Calculated properties

* xenotime TbPO$_4$: r2SCAN0 highest zone-center phonon frequency with LO-TO splitting 1227 1/cm
* K$_2$Ce(PO$_4$)$_2$ (space group I4$_1$/amd): optB86b-vdW E$_{form}$ -2.7 eV per atom
* A15 Nb$_3$Sn: revPBE+D3 elastic stiffness coefficient c$_{33}$ 257 GPa, elastic stiffness coefficient c$_{44}$ 39.3 GPa, elastic stiffness coefficient c$_{66}$ 39.3 GPa [measured: C44 39.6 GPa (single crystal, 300 K, 24.5 at.% Sn, ultrasonic)]
* chalcopyrite LiInTe$_2$: PBE+D3 computed smallest valence-to-conduction band separation at the same k-point 1.53 eV [measured: band gap 1.5 eV (tetragonal, direct)]
* CuAs2O4 (space group P42/mbc): r2SCAN+D4 elastic stiffness coefficient c$_{33}$ 170 GPa, elastic stiffness coefficient c$_{44}$ 17.4 GPa, elastic stiffness coefficient c$_{66}$ 30.1 GPa
* ceria (CeO$_2$): BEEF-vdW atomic volume 14 Å³/atom [measured: volume 13.19 Å³/atom (295 K, diffraction)]
* Ba$_2$B$_{10}$O$_{17}$ (space group P-1), with r2SCAN cell and atomic positions: G0W0 from r2SCAN computed smallest valence-to-conduction band separation at the same k-point 9.11 eV
* CdMoTeO6 (space group P-421m): DFT (PBE) E$_{form}$ -1.5 eV per atom
* Ba$_3$Dy$_2$P$_4$S$_{16}$ (space group Pbcn): DFT (PBE) atomic volume 26 Å³/atom [measured: volume 24.72 Å³/atom (293 K, diffraction)]
* C15 Laves phase CeIr$_2$: r2SCAN-L E$_{form}$ -0.8 eV per atom
* pyrite-type PtAs$_2$: HSEsol bulk modulus K 173 GPa [measured: bulk modulus 224 GPa (cubic pyrite, powder, synchrotron X-ray diffraction in diamond anvil cell)]
* inverse spinel CuFe$_2$O$_4$ (space group Imma): HSE06 hybrid DFT ion-clamped dielectric constant 5.45
* rock-salt CrN (space group Fm-3m): DFT (PBE) spin moment of chromium 2.06 μB [measured: ordered moment 2.4 μB (for Cr, in the orthorhombic phase below the Néel point, by neutron diffraction)]
* Cr2O3 (space group R-3c): r2SCAN+rVV10 bulk modulus K 240 GPa [measured: bulk modulus 224 GPa (corundum)]
* lillianite (Pb$_3$Bi$_2$S$_6$): HSE06 hybrid DFT (remark: it relaxed far from the starting structure) computed smallest valence-to-conduction band separation at the same k-point 1.20 eV
* cubic Gd$_2$O$_3$: r2SCANh E$_{form}$ -3.7 eV per atom [measured: formation enthalpy -1819.6 kJ/mol (298.15 K)]
* hexagonal NbSi$_2$: r2SCAN+D3 unit-cell edge length a 4.766 Å, cell parameter along the c axis 6.551 Å [measured: a = 4.8, c = 6.6 Å (hexagonal)]
* rock-salt SnTe (space group Fm-3m): HSE06 hybrid DFT (remark: perhaps up to 10% too high, since a strain may close the gap in r²SCAN, which corrects its k-mesh) G (polycrystalline average) 31.1 GPa, polycrystalline elastic modulus E 75.5 GPa, Poisson's ratio of a randomly oriented polycrystal 0.216, elastic stiffness coefficient c$_{11}$ 128 GPa, elastic stiffness coefficient c$_{12}$ 2.2 GPa, elastic stiffness coefficient c$_{13}$ 2.2 GPa [measured: shear modulus 20.8 GPa (isotropic average of measured elastic constants), Young's modulus 51.2 GPa (ultrasonic pulse echo), Poisson's ratio 0.3 (ultrasonic pulse echo), C11 112.5 GPa (298 K), C12 2.1 GPa (298 K)]
* Ni$_2$Si (space group Pnma): rVV10 elastic stiffness coefficient c$_{33}$ 318 GPa, elastic stiffness coefficient c$_{44}$ 50.4 GPa, elastic stiffness coefficient c$_{66}$ 64.9 GPa
* CrF2 (space group P21/c): LAK spin moment of chromium 3.12 μB [measured: ordered moment 3.96 μB (for Cr, 4.2 K)]
* RbCuZrS$_3$ (space group Cmcm): PBE+D3 atomic volume 22 Å³/atom
* Ta$_4$AlC$_3$ MAX phase: OFR2 unit-cell edge length a 3.120 Å, cell parameter along the c axis 24.107 Å [measured: a = 3.108, c = 24.057 Å (polycrystal, XRD)]
* Cs2AgF4 (space group Cmce): BLYP E$_{form}$ -2.2 eV per atom
* ZnCr$_2$O$_4$ (space group Fd-3m): rVV10 spin moment of chromium 2.32 μB